HfN in P6$_{3}$/mmc, No. 194, -1.5% equibiaxial strain in (0001) by PBEsol => strain component in the direction normal to (0001) 0.766 %
YNi2Al3 in P6/mmm, -4.5% biaxial strain in the (11-20) plane, other dimensions held by PBEsol (remark: doubtful: the average over energy may be far from the value at the Fermi level itself, and can even change the other way) => D(E) averaged from about 0.4 eV below to about 0.4 eV above E$_{F}$ 0.458 states/eV per atom
ordered Ga$_{0.875}$Al$_{0.125}$P in P3m1, No. 156 by PET-OMAD-S (machine-learned potential) => volume per atom 20 Å^3/atom
LaSi$_{2}$NbO$_{8}$ in I$\bar{4}$m2, No. 119, +2.25% equibiaxial strain in (001) by PET-OMat-S (machine-learned potential) => energy relative to the unstrained structure 9.832 meV/atom, direction-averaged in-plane stress σ$_{ip}$ (positive for tension) 5.398 GPa
RuPbS4 in Cmmm by SCAN => computed electronic band gap 0.0 eV
ZrSi$_{3}$C$_{2}$Ge$_{2}$ in R3m, No. 160, under 16 GPa pressure by BLYP => computed electronic band gap 0.0 eV
CaMgH$_{4}$ in P2$_{1}$/m, No. 11, -1.5% equibiaxial strain in (010) by PBE => energy relative to the unstrained structure 1.327 meV/atom, direction-averaged in-plane stress σ$_{ip}$ (positive for tension) -1.168 GPa
MgZrTiO$_{5}$ in Amm2, No. 38, [100]–[010] shear strain: +4.5% by r2SCAN => hole eff. mass (directional harmonic avg.) 3.262 m_e, energy relative to the unstrained structure 6.535 meV/atom, shear stress component 3.739 GPa
ordered Hf$_{0.5}$Zr$_{0.5}$S$_{2}$, nanosheet, uniaxial ε = +0.8% along the shortest lattice translation by MACE-MPA-0 (machine-learned potential) => energy relative to the unstrained structure 0.564 meV/atom, uniaxial membrane stress (negative in compression) 0.576 N/m
TaCd$_{3}$ in Pm$\bar{3}$m, No. 221 by PET-OMat-S (machine-learned potential) => volume per atom 20 Å^3/atom
orthorhombic CaBr$_{2}$ by PBEsol => frequency of the lowest Γ-point optical mode (negative values denote imaginary frequencies) 36.72 1/cm, mean electronic dielectric constant ε$_{∞}$ 3.316, directionally averaged long-wavelength refractive index 1.821
SnSSe in P3m1, No. 156 by PBE+D3(BJ) => volume per atom 24 Å^3/atom
LuCrSn in Pnma, No. 62 by PBE => volume per atom 22 Å^3/atom
ordered Mg$_{0.4}$Zn$_{0.6}$O in R3m, No. 160, under 3 GPa pressure by PBEsol => hole eff. mass (directional harmonic avg.) 0.806 m_e
Hf$_{2}$PdPtGeSi in Pmm2, No. 25 by PBE0 => computed electronic band gap 1.6 eV
3R-WSe2 in R3m by GFN1-xTB (tight binding) (remark: doubtful: it relaxed to a cell whose proportions differ from the given one's by over 8%) => c$_{33}$ 68.62 GPa, c$_{44}$ 17.98 GPa, Poisson's ratio (Voigt–Reuss–Hill average) 0.206
ordered Ta$_{0.5}$Nb$_{0.5}$C in P$\bar{6}$, No. 174, under 5 GPa pressure by PBE => relative volume change -2.063 %
Sr$_{2}$TiSnO$_{6}$ in P4/mmm, No. 123, under 2 GPa pressure by GLLB-SC => computed direct band gap 4.431 eV
zincblende SiC by GFN1-xTB (tight binding) => volume per atom 11 Å^3/atom [experiment: volume = 10.35 Å³/atom (diffraction)]
ordered Si$_{0.25}$Ge$_{0.75}$ in R3m, No. 160 by PBEsol => ρ 4.603 g/cm^3, mean NN distance 2.419 Å, a 3.974 Å, unit-cell parameter c 19.46 Å, mean distance d$_{avg}$ of the 4 nearest atoms from the Si site 2.419 Å
TiHfCN in R3m, No. 160, [0001] axis strained uniaxially by -1.5% by AM05 => computed electronic band gap 0.0 eV
W3Zr4MoSi8 in Pm by PBEsol => E$_{form}$ -0.5 eV atom⁻¹
In2GaNAs2 in P3m1, at 3 GPa by r2SCAN => computed electronic band gap 0.0 eV
ordered MnS$_{0.5}$Se$_{0.5}$ in C222, No. 21, [001]–[100] shear strain: +2.25% by SevenNet-l3i5 (machine-learned potential) (remark: doubtful) => energy relative to the unstrained structure 0.514 meV/atom, shear stress component 0.304 GPa
ordered In$_{0.75}$Ga$_{0.25}$S in Cmmm, No. 65 by PBEsol => ρ 5.339 g/cm^3, mean NN distance 2.735 Å, a 7.840 Å, lattice constant b 11.08 Å, unit-cell parameter c 3.884 Å, mean distance d$_{avg}$ of the 6 nearest atoms from the S site 2.763 Å
TaSe$_{2}$ in R$\bar{3}$m, No. 166 by vdW-DF2 => E$_{form}$ -0.7 eV atom⁻¹
SnWO$_{5}$ in Cc, No. 9, under 4 GPa pressure by MS2 => volume per atom 12 Å^3/atom
CrCoNi2B4 in Pm, -1.5% biaxial strain in the (001) plane by r2SCAN => D(E) averaged from about 0.2 eV below to about 0.2 eV above E$_{F}$ 0.522 states/eV per atom
ZrWMo$_{2}$N$_{4}$ in P2/m, No. 10, +1% equibiaxial strain in (010) by PET-MAD-S 1.6 (machine-learned potential) => volume per atom 11 Å^3/atom
Hf$_{2}$Zr$_{3}$TiN$_{6}$ in P3m1, No. 156, -2.4% equibiaxial strain in (0001) by PET-OMAD-S (machine-learned potential) => volume per atom 11 Å^3/atom
Ti8Si7Ge in P2/m by PET-OMAD-S (machine-learned potential) (remark: doubtful; without LO-TO splitting) => maximum zone-center phonon frequency (no LO-TO splitting) 375 1/cm
AlWCN in P3m1 by PET-OMAD-S (machine-learned potential) => G$_{VRH}$ 51.48 GPa, VRH Young's modulus 143.1 GPa, c$_{11}$ 311.4 GPa, c$_{12}$ 176.5 GPa, c$_{13}$ 144.8 GPa, c$_{33}$ 403.6 GPa